Computed values

a Bi₂Zn₂Ba(100) slab [I4/mmm] (5.0-Å-thick slab) was studied in HSE06, where its WF equals 3.93 eV.
Within GGA-PBEsol, NiLaGe₂ [Cmcm] is found to have an enthalpy of formation of -0.83 eV per atom.
Within r²SCAN, the Pt_Ag defect in AgIF₆ [Fm-3m] (on 1 of 4 sublattice sites) (remark: doubtful) is found to have a computed max. energy gap near EF of 1.682 eV.
TlO₄Br [Pnma] was studied in MS0, where its computed band gap equals 3.62 eV.
Within r²SCAN, the (11-20) surface of SrSnTeO6 [P312] (8.0 Å film) is found to have a CBM depth below vacuum of 4.87 eV.
Within HSE12, an atomically thin sheet of SnTaS₄ [C2/m] (5L) is found to have a D(E) averaged from about 0.2 eV below to about 0.2 eV above EF of 0.294 states/eV per atom.
a zircon-type VYbO₄(110) slab (4.9-Å-thick slab) was studied in GGA-PBEsol, where its CBM depth below vacuum equals 7.17 eV.
The Au_Pt defect in BiAlPt₂Zr₂ [Fdd2] (on 1 of 8 sublattice sites) was studied in HSE06, where its computed E_gap (HOMO-LUMO) equals 0.000 eV.
The W_Al defect in chalcopyrite AlAgS₂ (on 1 of 10 sublattice sites) was studied in r²SCAN, where its total spin moment ms of the cell equals 1 Bohr magnetons and its maximum site-projected spin moment equals 0.551 Bohr magnetons.
The (11-20) surface of AgSnBi [R-3m] (9.0 Å film) was studied in r²SCAN, where its ⟨dNN⟩ equals 2.836 Å, its slab thickness between the outermost nuclei equals 7.145 Å and its shortest interatomic distance equals 2.695 Å.
Within GGA-PBEsol, the (11-20) surface of TiIr2RhAl4 [R-3m] (10.7 Å film) (remark: not the ground state) is found to have a surface formation energy of 1.74 J/m².
The W_Mo defect (site 2 of 2) in Mo₃V₅ [P4/mmm] (on 1 of 12 sublattice sites) was studied in vdW-DF3-opt1, where its D(E) averaged from about 0.4 eV below to about 0.4 eV above EF equals 1.107 states/eV per atom.
Within HSE06, an ordered Sn₀.₅Ge₀.₂₅Si₀.₂₅(010) slab [Pm] (6.4 Å layer with hydrogen surface passivation) is found to have an ionisation energy of 5.34 eV.
The Au_Ir defect (site 1 of 2) in IrTa [Pmma] (on 1 of 12 sublattice sites) was studied in optB86b-vdW, where its D(E) averaged from about 0.4 eV below to about 0.4 eV above EF equals 0.755 states/eV per atom.
The neutral Nᵢ defect in Rh₇Nb₃ [P-1] (Nb-rich limit, 30-atom supercell) was studied in LDA (remark: doubtful: it includes the strain energy of another functional's geometry), where its defect formation enthalpy ΔHf equals -1.52 eV.
Within EAM (force field), an Ag₅Pt(10-10) slab [P-62m] (17.0-Å-thick slab) is found to have a surface formation energy of 1.13 J/m².
PbRa₂TeO₆ [Fm-3m] was studied in r2SCAN+rVV10, where its electron band mass equals 0.36 m_e.
a PdIr₄Sc₅(110) slab [P4/mmm] (4.5-Å-thick slab) was studied in HSE06 (remark: doubtful), where its D(E) averaged from about 0.2 eV below to about 0.2 eV above EF equals 0.303 states/eV per atom.
hexagonal GaYO₃ [P6₃cm] was studied in OFR2 (remark: doubtful: it includes the strain energy of another functional's geometry), where its enthalpy of formation equals -2.85 eV per atom.
an Ag₄SiO₄(001) slab [P4₂/n] (9.3-Å-thick slab) was studied in vdW-DF3-opt2 (remark: doubtful: it includes the strain energy of another functional's geometry), where its surface formation energy equals 0.79 J/m².
an AlNi₅(10-10) slab [P-62m] (14.9-Å-thick slab) was studied in MACE-MPA-0 (machine-learned potential), where its surface formation energy equals 2.88 J/m².
Within r2SCAN+D3(BJ), the neutral Va_Sb defect (site 2 of 3) in Sb₃AsTe₃ [C2/m] (calculated in a cell of 42 atoms) is found to have a D(E) averaged from about 0.4 eV below to about 0.4 eV above EF of 0.296 states/eV per atom.
Within DD-RSH-CAM, NaH2I [P21/m] is found to have a computed max. energy gap near EF of 7.356 eV and a computed E_gap (HOMO-LUMO) of 7.356 eV.
B2 AgLa was studied in GGA-PBEsol, where its mean atomic volume equals 26.4 Å³ per atom. In the lab, it shows a volume of 26.58 Å³/atom (diffraction).
The neutral Va_Pd defect (site 2 of 4) in CuPd₈Y₃ [Cm] (36-atom simulation cell, with respect to the elemental phases) was studied in PET-OMAD-S (machine-learned potential), where its defect formation enthalpy ΔHf equals 1.71 eV.
Within HSE06, In substituting for Cd (next to 2 S and 2 Se) in Cd4S3Se [P-4m2] (1 in 16) is found to have a computed max. energy gap near EF of 1.636 eV and a computed E_gap (HOMO-LUMO) of 0.000 eV.
a hexagonal ZrO(10-11) slab (10.4-Å-thick slab) was studied in MACE-MPA-0 (machine-learned potential), where its surface formation energy equals 0.90 J/m².
CrMo₂Nb₃C₅N [Cm] was studied in GGA-PBEsol (remark: not the ground state), where its mean nearest-neighbour (NN) distance of nitrogen for a coordination number of 6 equals 2.196 Å and its mean nearest-neighbour (NN) distance of carbon for a coordination number of 6 equals 2.205 Å.
LaCO [C2/m] was studied in GGA-PBEsol, where its shortest interatomic distance equals 1.261 Å.
The neutral Va_In defect (site 3 of 4) in AlGaIn₂Sb₄ [Pm] (32-atom simulation cell, with respect to the elemental phases) was studied in r2SCAN+SOC (remark: doubtful: it includes the strain energy of another functional's geometry), where its defect formation enthalpy ΔHf equals 2.55 eV.
The Sc_Y defect in Al₁₁RuY [C2/m] (on 1 of 4 sublattice sites) was studied in SOGGA (remark: doubtful: it includes the strain energy of another functional's geometry), where its energy of substitution equals 0.77 eV.
Within HSE06+D3(BJ), the neutral In_Se defect (next to 3 In) in GaInSSe [R3m] (calculated in a cell of 32 atoms) is found to have a computed max. energy gap near EF of 0.522 eV and a computed E_gap (HOMO-LUMO) of 0.000 eV.